Computed values

Calculations on Mg2Pd3Sn (space group C2/m, No. 12) with HSE06 hybrid DFT yield a density of states within about 0.4 eV of the Fermi level of 0.292 states/eV per atom.

Calculations on Pd6Sb2P (space group P-62m, No. 189) with HSE06 hybrid DFT yield a calculated band gap of 0.0 eV.

Calculations on CrRh2(110) (space group I4/mmm, No. 139) (slab thickness = 9.4 Å) with MS-PBEl (remark: doubtful: it includes the strain energy of another functional's geometry) yield a surface energy of 2.7 J/m².

Calculations on a sheet of Pt3PdS8 (space group R-3m, No. 166) (1-layer-thick film) with PBEsol+DMFT yield a largest lasting moment of a d shell in the paramagnet of 0.000 μB and a largest instantaneous moment of a d shell of 1.008 μB.

Calculations on the neutral Se vacancy (V(Se)) (next to 2 Cd and 2 Zn) in MgCdZn2Se4 (space group Pmm2, No. 25) (32-atom cell, chemical potentials of the pure elements) with HSE06 hybrid DFT yield a formation energy of 3.2 eV.

With HISS, we obtain for the (11-20) surface of VMoMnFeAl (space group R3m) (4.1 Å film) a density of states within about 0.2 eV of the Fermi level of 0.569 states/eV per atom.

With MACE-MPA-0 (machine-learned potential), we obtain for LaIrAl2 (space group Cmcm, No. 63) a volume of 21 Å³ per atom.

With BEEF-vdW, we obtain for Hg substituting for Al (next to 6 Al, 2 Cu, 2 Ti and 2 W) in Ti2WCuAl8 (space group Amm2) (1 in 24) a density of states within about 0.4 eV of the Fermi level of 0.427 states/eV per atom.

With r2SCAN meta-GGA, we obtain for Au3Ag2In (space group Pmmn, No. 59) a density of states within about 0.4 eV of the Fermi level of 0.257 states/eV per atom.

Calculations on copper bismuthate (space group P4/ncc, No. 130) with DFT-LDA (remark: not the ground state) yield a largest spin moment on one atom of 0.000 μB. When it is measured, the ordered moment is 0.93 μB (for Cu, 1.5 K, neutron powder diffraction).

With DFT (PBEsol), we obtain for Hf substituting for Y in YInSe2 (space group R-3m) (1 in 7) a calculated widest gap near the Fermi level of 0.237 eV and a calculated gap between filled and empty levels of 0.000 eV.

Calculations on EuCuGa3(100) (space group I4mm, No. 107) (slab thickness = 6.3 Å) with HISS (remark: not the ground state; doubtful) yield a density of states within about 0.2 eV of the Fermi level of 0.451 states/eV per atom.

With DFT (PBEsol), we obtain for MgLaAu2Zn2(11-20) (space group P-3m1, No. 164) (slab thickness = 4.5 Å) a density of states within about 0.2 eV of the Fermi level of 0.744 states/eV per atom.

With HSE06 hybrid DFT, we obtain for a Ge dopant on a Si site (Ge(Si)) in FeAl6Si2 (space group P-62m, No. 189) (on 1 of 6 sublattice sites) a density of states within about 0.4 eV of the Fermi level of 0.251 states/eV per atom.

With r2SCAN meta-GGA, we obtain for the neutral Ag self-interstitial (Ag(i)) in Au12AgZn3 (space group P4/mmm, No. 123) (32-atom supercell) a largest shift of a host atom of 1.875 Å.

With HISS, we obtain for Lu2Cu2SrPbSe6 (space group Amm2, No. 38) a volume of 24 Å³ per atom.

Calculations on a (100) film of Sr6MgAg (~9 Å slab cut parallel to {110} of the tetragonal parent structure, with Cd occupying the outermost Mg sites) with r2SCAN meta-GGA yield a work function of 2.6 eV.

With BEEF-vdW, we obtain for the neutral Se vacancy (V(Se)) (site 3 of 4) in Ge7S3Se4 (space group Cm, No. 8) (42-atom cell, chemical potentials of the pure elements) (remark: doubtful: it includes the strain energy of another functional's geometry) a formation energy of 1.9 eV.

With r2SCAN meta-GGA, we obtain for ScNiSn(110) (space group F-43m, No. 216) (slab thickness = 10.8 Å) a surface energy of 1.4 J/m².

With PET-OMAD-S (machine-learned potential), we obtain for a neutral Au-on-La antisite in BaLaAuTe3 (space group Cmcm) (36-atom cell, from the pure elements) a formation energy of 4.8 eV.

Calculations on TaIrO4(100) (space group C2/m, No. 12) (slab thickness = 11.9 Å) with DFT (PBEsol) yield an electron affinity of 5.6 eV.

With r2SCAN meta-GGA, we obtain for a Lu dopant on a Ca site (Lu(Ca)) in PbFCl-type calcium hydride chloride (space group P4/nmm, No. 129) (on 1 of 8 sublattice sites) a net spin moment of the cell of 1 μB and a largest spin moment on one atom of 0.164 μB.

With PET-OMat-S (machine-learned potential), we obtain for neutral antisite Pb on the Zn sublattice (Pb(Zn)) in La5ZnPb3 (space group P63/mcm, No. 193) (36-atom cell, chemical potentials of the pure elements) a formation energy of -0.5 eV.

With r2SCAN meta-GGA, we obtain for Pb substituting for Ga in a sheet of In3GaSe3S (1 in 4) a lattice constant a of 3.979 Å, a lattice constant b of 6.865 Å, a height between the outermost atoms of 5.486 Å, a mean distance from the doped site to its 4 nearest neighbours of 2.870 Å and a change in area per atom of 2.230 %.